DFT results

Task: estimate the PBE result for ordered Hf0.75Zr0.25O2 (space group Pmm2) (+2.4% (100) biaxial strain) (remark: doubtful).
Answer: average electron effective mass 1.34 mₑ

Q: What does PBEsol give for rock-salt InN (space group Fm-3m)?
A: The compression modulus is 180 GPa.
Experiment gives InN (Fm-3m) a bulk modulus of 170 GPa.

Q: What does optB86b-vdW give for InSc2N3 (space group P-3m1)?
A: The volume is 11.8 A^3/atom.

Q: What does LDA give for NiSi (space group Pmmn)?
A: The density of states within about 0.2 eV of the Fermi energy is 0.272 states/eV per atom and the average Fermi velocity is 5.907 10⁵ m/s.

Task: estimate the PBEsol result for beta′-ZnAg (space group Pm-3m) (ε_[110] = +2.25%, uniaxial) (remark: doubtful: the k-mesh, or the interpolation on it, may be too coarse).
Answer: strain energy per atom -1.334 meV atom⁻¹ and longitudinal stress in uniaxial tension (+) or compression (−) 1.004 GPa

Q: What does PBEsol give for Cu3AgO2 (space group R-3m) (at a pressure of 4 GPa)?
A: The theoretical band gap is 0.72 eV.

Task: estimate the PW91 result for Ti6GaAlC2 (space group P4/mmm) (remark: doubtful: it includes the strain energy of another functional's geometry).
Answer: E_f -0.64 eV per atom

Q: What does PBEsol give for PtCo2Al6 (space group P4/mmm) (at 4 GPa)?
A: The density of states within about 0.2 eV of the Fermi energy is 0.497 states/eV per atom.

Task: estimate the SevenNet-0 (machine-learned potential) result for Zr2Pb3S7 (space group I4/mmm).
Answer: volume 25.3 A^3/atom

Task: estimate the PBE result for Ni3Pd2Co (space group Amm2) (-3.6% (001) biaxial strain).
Answer: density of states within about 0.2 eV of the Fermi energy 1.331 states/eV per atom, electron spin polarization in an energy window around EF -74.61 %, max. atomic spin moment ms 1.874 μB and ⟨σ∥⟩ (tension positive) -8.900 GPa

Task: estimate the PET-OMAD-S+D3(BJ) (machine-learned potential) result for ScMgSe2I (space group I-4m2) (at a pressure of 6 GPa).
Answer: volume 24.8 A^3/atom

Task: estimate the rigid-ion Morse (force field) result for rutile SnO2.
Answer: volume 12.0 A^3/atom
Experimentally, SnO2 (P42/mnm) has a volume of 11.91 Å³/atom (diffraction).

Task: estimate the PBE result for fluorite-type CoSi2 (space group Fm-3m).
Answer: E_f -0.47 eV per atom
Experimentally, it has a formation enthalpy of -102.9 kJ/mol.

Task: estimate the PBE+U result for Fe2In2K2O7 (space group P-31m).
Answer: E_f -1.85 eV per atom

Task: estimate the CHGNet 0.3.0 (machine-learned potential) result for CuPr2O4 (space group I4/mmm) (ε_[100] = -1%, uniaxial).
Answer: volume 14.2 A^3/atom
Experimentally, unstrained CuPr2O4 (I4/mmm) has a volume of 13.69 Å³/atom (diffraction).

Task: estimate the SevenNet-0 (machine-learned potential) result for MgAlCH (space group P4/mmm) (remark: doubtful: it relaxed to a cell whose proportions differ from the given one's by over 8%).
Answer: Hill-averaged shear modulus GH 86.79 GPa, Hill Young's modulus EH 223.0 GPa, C11 367.5 GPa, C12 130.1 GPa, C13 77.98 GPa and C33 275.9 GPa

Q: What does PET-OMat-S (machine-learned potential) give for Al2Cu3Co3 (space group R-3m)?
A: The E_f is -0.12 eV per atom.

Task: estimate the LDA result for CdZnSSe (space group Pmm2) (+1% biaxial strain in the (010) plane).
Answer: volume 23.4 A^3/atom

Task: estimate the r2SCAN+D3(BJ) result for AlPS4 (space group I222).
Answer: volume 24.1 A^3/atom
In experiments on AlPS4 (P222), the volume is 23.99 Å³/atom (diffraction).

Task: estimate the r2SCAN result for PbBi2V2O9 (space group Cmc21).
Answer: magnetic moment 0.00 μ_B/atom

Q: What does HSEsol give for ordered Sn0.125Si0.375Ge0.5 (space group P-4m2)?
A: The theoretical band gap is 0.73 eV.

Q: What does PBE give for Sn2PdAu2Sb (space group P-4m2)?
A: The density of states within about 0.2 eV of the Fermi energy is 0.444 states/eV per atom.

Q: What does MS2 give for ZnSe (same cell size and shape as ZnS)?
A: The theoretical Eg^dir is 2.244 eV.
Experiment gives unstrained ZnSe (wurtzite, P63mc) a band gap of 2.83 eV (300 K, direct).

Task: estimate the PBEsol result for HfZnO3 (space group Cm).
Answer: average electron effective mass 0.36 mₑ

Task: estimate the LDA result for ordered ScIn0.5Ga0.5O3 (space group R3) (+1.5% biaxial strain parallel to (0001), zero out-of-plane strain).
Answer: strain energy per atom 7.692 meV atom⁻¹ and ⟨σ∥⟩ (tension positive) 7.127 GPa

Q: What does PET-OMat-S (machine-learned potential) give for ScRh6C2S2 (space group Pm) (+3% biaxial strain in the (100) plane)?
A: The strain energy per atom is 11.39 meV atom⁻¹ and the ⟨σ∥⟩ (tension positive) is 4.288 GPa.

Task: estimate the r2SCAN result for ordered In0.75Ga0.25N (space group Pm) (-2% (001) biaxial strain).
Answer: strain energy per atom 9.534 meV atom⁻¹ and ⟨σ∥⟩ (tension positive) -5.152 GPa

Q: What does PBE give for ordered In0.5Ga0.25Al0.25P (space group R3m) ([11-20] axis strained by +2.4%, remaining dimensions unchanged)?
A: The hole effective mass mh* harmonically averaged over directions is 0.177 mₑ, the strain energy per atom is 4.955 meV atom⁻¹ and the longitudinal stress in uniaxial tension (+) or compression (−) is 2.808 GPa.

Task: estimate the SevenNet-0 (machine-learned potential) result for rutile VO2.
Answer: volume 10.4 A^3/atom
As measured, VO2 (P42/mnm) has a volume of 9.77 Å³/atom (diffraction).

Task: estimate the PET-OMAD-S (machine-learned potential) result for GeC7 (space group P-43m).
Answer: volume 7.1 A^3/atom

Task: estimate the PET-MAD-S 1.6 (machine-learned potential) result for BiVCdO6 (space group P-1).
Answer: frequency of the lowest Γ-point optical mode (negative values denote imaginary frequencies) 67.16 cm⁻¹

Task: estimate the LDA result for Ta2MnFe (space group P4/mmm).
Answer: density of states within about 0.2 eV of the Fermi energy 0.713 states/eV per atom, average Fermi velocity 3.480 10⁵ m/s, electron spin polarization in an energy window around EF 49.85 % and max. atomic spin moment ms 0.787 μB